DFT results

| Formula | Symmetry | Case | observed | Functional | Remark | Result |
|---|---|---|---|---|---|---|
| GeN8Si5 | Pm | -3% (001) biaxial strain | - | LDA | - | hole conductivity effective mass (directional harmonic mean) 1.328 mₑ |
| Br2K2Na2O | I4/mmm | - | - | PBE+D3(BJ) | - | effective mass of electrons 0.37 mₑ |
| O3SiZn | R32 | - | - | MACE-MPA-0 (machine-learned potential) | - | C44 78.95 GPa; VRH Poisson's ratio 0.331; polycrystalline longitudinal sound velocity 7.762 km/s; speed of sound (shear waves, polycrystal) 3.898 km/s; θD from the mean sound velocity 621.6 K |
| Ge3N8SiZr2 | Cm | - | - | HSE06@PBE | - | calculated direct band gap 2.144 eV |
| NbWSSe3 | P3m1 | +3% biaxial strain in the (0001) plane, other dimensions held | - | r²SCAN | - | near-Fermi-level density of states (DOS, window half-width ≈ 0.2 eV) 0.500 states/eV per atom |
| LaBiAl2O6 | R32 | - | - | GGA-PBEsol | - | effective mass of electrons 0.32 mₑ |
| ruthenium cobalt nickel silicide (RuCo2NiSi4) | R-3m | ε_[11-20] = -3.6%, uniaxial | - | GGA-PBEsol | - | near-Fermi-level density of states (DOS, window half-width ≈ 0.2 eV) 0.400 states/eV per atom |
| Ge9Si | I-4m2 | +2.4% shear deformation between [001] and [100] | - | Tersoff (force field) | - | strain energy 2.701 meV per atom; shear stress σs 1.611 GPa |
| Y2Se3 | Pnma | +2% biaxial strain in the (001) plane | unstrained Y2Se3 (Fddd): density 5.13 g/cm³ | rev-vdW-DF2 | - | cell length a 11.33 Å; lattice constant b 4.085 Å; lattice parameter c 10.68 Å; ρ_calc 5.577 g/cm3; mean nearest-neighbour (NN) spacing 2.913 Å; minimum first-shell distance around Y 2.877 Å |
| BeTe | Fm-3m | - | - | PET-OMAD-S (machine-learned potential) | - | Hill shear modulus 34.46 GPa; Young's modulus (Voigt–Reuss–Hill average) 87.09 GPa; total energy per atom referenced to the wurtzite (B4) structure 423.3 meV per atom |
| CMg3O | Cmme | at 4 GPa | - | GGA-PBE | - | near-Fermi-level density of states (DOS, window half-width ≈ 0.2 eV) 0.082 states/eV per atom |
| β-CSi | - | +1% (001) biaxial strain | unstrained CSi (3C (zinc blende), F-43m): highest zone-centre phonon 797.5 cm⁻¹ (292 K, FTIR reflectance) | GGA-PBE | without LO-TO splitting | top zone-centre optical mode 766 cm-1 |
| intermetallic NiCu2Zn | P4/mmm | -1.6% (001) biaxial strain | - | CHGNet 0.3.0 (machine-learned potential) | - | strain energy 2.694 meV per atom; average in-plane normal stress (+ tensile, − compressive) -2.482 GPa |
| L12 NiPt3 | Pm-3m | - | - | r²SCAN | without LO-TO splitting | top zone-centre optical mode 204 cm-1 |
| intermetallic W2Nb3 | Fmmm | +1% (001) biaxial strain | - | GGA-PBEsol | - | calculated bandgap energy 0.00 eV |
| barium strontium zirconium oxide (BaSrZr2O6) | Pmm2 | - | - | MACE-MPA-0 (machine-learned potential) | - | softest optical mode frequency at q = 0 (negative if unstable) 53.97 cm-1 |